Calculations on monoclinic RuCo5 (space group P2/m) with SevenNet-0 (machine-learned potential) yield a volume of 11 Å3/atom. With MACE-MPA-0 (machine-learned potential), we obtain for orthorhombic Ba2TiSnO6 (space group Amm2) a volume of 14 Å3/atom. Calculations on tetragonal SnSiC2 (space group P-4m2) ((100)-plane biaxial strain: +0.5%) with PET-OMat-S (machine-learned potential) yield a volume of 13 Å3/atom. Calculations on trigonal HfMoN2 (space group P-3m1) ((10-10)-plane biaxial strain: +1.6%) with r²SCAN yield a volume of 11 Å3/atom. With rVV10, we obtain for rhombohedral ScInN2 (space group R-3m) a volume of 12 Å3/atom. When Au2O3 (Fdd2) is measured, the volume is 12.95 Å³/atom (diffraction). Calculations on orthorhombic gold(III) oxide (space group Fdd2) with PET-OMat-S (machine-learned potential) yield a volume of 14 Å3/atom. With PBE, we obtain for monoclinic PtPd2Ni3Si3 (space group Pm) ((001)-plane biaxial strain: -1%) a volume of 13 Å3/atom. With PBEsol, we obtain for rhombohedral Cu2GeSiO6 (space group R3) a volume of 9 Å3/atom.